DFT results

crystal; space group; system; theory; volume [Å³/atom]; measured
PtPdNi2Si2; P4mm; -; SCAN; 12; -
Ag3AsO4; P-43n, No. 218; -; PET-OMAD-S (machine-learned potential); 14; volume = 14.31 Å³/atom (diffraction)
Cd3Hg2S5; R3m; -2% uniaxial strain along [0001]; SevenNet-l3i5+D3(BJ) (machine-learned potential); 25; -
AuBa2O2I; R-3m, No. 166; -; optPBE-vdW; 29; -
wurtzite ZnTe; P63mc; +1.5% biaxial strain in the (10-10) plane; optB88-vdW; 31; unstrained ZnTe (P63mc): volume = 27.59 Å³/atom (diffraction)
Ni2ZrSi2; I4/mmm, No. 139; +1.2% isotropic strain within the (001) plane; DFT (LDA); 13; unstrained Ni2ZrSi2 (I4/mmm): volume = 13.61 Å³/atom (diffraction)
Zn6HgS6Se; R3m; -; hybrid DFT (HSE06); 21; -
Mg3Cu2In; P4/mmm; -; TM; 17; -
Ga2ZnSe2S2; C2, No. 5; -; DFT-PBEsol; 22; -
InBa2O3Br; P4/nmm, No. 129; -; MACE-MPA-0+D3(BJ) (machine-learned potential); 21; -
KGaSi; P-6m2; -; DFT-PBEsol; 27; -
RuY2Si; Amm2, No. 38; -; MACE-MPA-0 (machine-learned potential); 22; -